crystal, space group, case, method, remark, CBM depth below vacuum [eV], expt.
CdZn4S3Se2, I-4m2, "(100) surface, 5.9 Å film", DFT (r2SCAN), -, 3.6, -
CaHOAt(010) surface, No. 12, 8.3 Å thin film, DFT (r2SCAN), -, 1.9, -
NaRbO(100) surface, No. 129, 4.0 Å thin film, DFT (r2SCAN), -, 0.9, -
TiSn2S2Se4, C2/m, "sheet, 2 layers", HSE06+D3, -, 5.5, -
ordered LiBaP₀.₅Sb₀.₅(11-20) surface, No. 187, 7.0 Å thin film, DFT-PBEsol, -, 2.6, -
CuLuO₂(11-20) surface, No. 166, 3.4 Å thin film, r2SCAN+rVV10, -, 2.5, -
Mo2SSe2Te, -, sheet, r2SCAN+D3(BJ)-ATM, doubtful, 3.6, -
gamma-InSe, No. 160, "isolated sheet, 3-layer slab", DFT (LDA), -, 5.1, "InSe (layered, R3m): electron affinity = 4.45 eV (few layers)"
BiMgBaH(11-20) surface, No. 156, 12.0 Å thin film, HISS, -, 2.7, -
HgTlCl, P4/nmm, "(100) surface, 4.4 Å film", HSE12, -, 2.7, -
MgZnO2, Pmc21, "(010) surface, 11.2 Å film", WC, -, 3.2, -
ordered Ga₁.₅Al₀.₅Se₀.₅Te₂.₅(010) surface, No. 8, 6.2 Å thin film, DFT-PBEsol, -, 4.3, -
Sn₂VBaF₈(010) surface, No. 2, 11.0 Å thin film, DFT-PBEsol, -, 2.5, -
SrCuInSe3, P21/m, "(001) surface, 17.0 Å film", HSE12, -, 4.4, -
ordered CdS₀.₂Te₀.₈(100) surface, No. 44, 4.5 Å thin film, hybrid DFT (HSE06), -, 3.2, -
CdHgS2, R-3m, "(10-10) surface, 5.9 Å film", HSEsol, -, 3.9, -